CaZrS3 (Pnma), Se on the S site (Se(S)) (next to 2 Zr), 1 in 24; GGA-PBEsol; lattice parameter along the a axis: 8.187 angstrom; b lattice parameter: 3.705 angstrom; c: 13.89 angstrom; ⟨d⟩ from the doped site to its 2 NNs: 2.651 angstrom; relative change in volume per atom: 0.622 %
tetragonal LiInO2, (100) face, 10.8 Å film; HSE06@PBE; computed minimum direct energy gap: 3.549 eV
Mo4S5Te2Se (Pm); PBE+D3(BJ); computed E_gap: 0.30 eV
fcc Co; RPBE; density of states within about 0.2 eV of the Fermi energy: 1.192 states/eV per atom; average band velocity magnitude at E_F: 3.693 10⁵ m/s; degree of spin polarisation around E_F: -73.95 %; max. atomic spin moment m_s: 1.780 Bohr magnetons [observed: Co (cubic close-packed (fcc), nanocrystalline, Fm-3m): ordered moment = 1.8 μB (film, 21.6 nm, for Co, 300 K, SQUID magnetometry)]
WMoSi4 (Cmmm), neutral Si-on-Mo antisite, 48-atom cell; r²SCAN; density of states within about 0.4 eV of the Fermi energy: 0.235 states/eV per atom
FeCoNi (P3m1); PET-OMat-S (machine-learned potential); second-order elastic constant C44: 61.67 GPa; ν_VRH: 0.347; longitudinal wave speed c_L in a polycrystal: 5.630 km s⁻¹; speed of sound (shear waves, polycrystal): 2.727 km s⁻¹; elastic Debye temperature θ_D: 407.9 K [observed: FeCoNi (alloy, Fm-3m): Poisson's ratio = 0.34 (isotropic average from single-crystal sound velocities)]
LiAgGa2Te4 (I-4); PBE+D3; E_f: -0.46 eV per atom
BiSb3Se4Te2 (Pm); HSE; computed E_gap: 0.58 eV
Ge4H, 2D slab, with Cl for the outermost H; GGA-PBE; mean nearest-neighbour (NN) spacing: 2.364 angstrom; separation of the outermost nuclei along the surface normal: 15.16 angstrom; separation between a replacement atom and the closest atom in the rest of the thin film: 2.181 angstrom
YSeH (P-6m2), neutral Se vacancy defect (Vac(Se)), 24-atom cell; HSE; computed largest E_g near the Fermi energy: 1.037 eV; computed energy separation between the highest filled and lowest empty states: 0.992 eV
ScBi2AlO6 (R3), neutral O vacancy defect (Vac(O)) (next to 1 Al), 30-atom cell; HSE; computed energy separation between the highest filled and lowest empty states: 1.742 eV
Ba2ZrMnO6 (P4/mmm); PW91 (remark: not the ground state); density of states within about 0.4 eV of the Fermi energy: 0.124 states/eV per atom; degree of spin polarisation around E_F: 72.71 %; max. atomic spin moment m_s: 2.845 Bohr magnetons
TiHfCN (R3m); r2SCAN+SOC (remark: doubtful: it includes the strain energy of another functional's geometry); E_f: -1.52 eV per atom
SrFe2P4O14 (P-1), neutral Fe-on-P antisite (site 2 of 2), 42-atom cell; r²SCAN (remark: not the ground state); total spin magnetic moment of the cell: 23 Bohr magnetons; max. atomic spin moment m_s: 3.990 Bohr magnetons
InGaSb2 (Cm), neutral In vacancy (10-fold site), 32-atom cell; GGA-PBEsol; density of states within about 0.4 eV of the Fermi energy: 0.425 states/eV per atom
InGa3As2Sb2 (Cm); GGA-PBEsol (remark: doubtful); elastic Debye temperature θ_D: 261.5 K
ZrTa2C3 (P-3m1), (10-10) surface, 11.1 Å film; GGA-PBE; E_vac − E_F: 4.41 eV
Ni2ZrTiO6 (R3), Sb on the Ni site (Sb(Ni)) (site 1 of 2), 1 in 8; GGA-PBE; lattice parameter along the a axis: 5.270 angstrom; c: 14.12 angstrom; ⟨d⟩ from the doped site to its 6 NNs: 2.247 angstrom; relative change in volume per atom: 3.932 %
BeCo2Si (Fm-3m); GGA-PBEsol; density of states within about 0.2 eV of the Fermi energy: 0.391 states/eV per atom; average band velocity magnitude at E_F: 3.316 10⁵ m/s
WMo4 (Fmmm), (010) face, 6.6 Å film; DFT-LDA; mean nearest-neighbour (NN) spacing: 2.637 angstrom; slab thickness between the outermost nuclei: 4.265 angstrom; shortest interatomic distance: 2.631 angstrom
PtS2 (P-3m1); r²SCAN (remark: doubtful: it includes the strain energy of another functional's geometry); E_f: -0.43 eV per atom [observed: formation enthalpy = -108.8 kJ/mol]
Cs4IBr3 (Pm-3m); PET-OMat-S (machine-learned potential); bulk elastic modulus: 9 GPa
A-Gd2O3, (0001) face, 11.7 Å film; r²SCAN; electron affinity χ: 1.98 eV [observed: Gd2O3 (Ia-3): electron affinity = 2.5 eV]
AlCu (P4/mmm), (110) face, 11.8 Å film; DFT-LDA; E_vac − E_F: 4.67 eV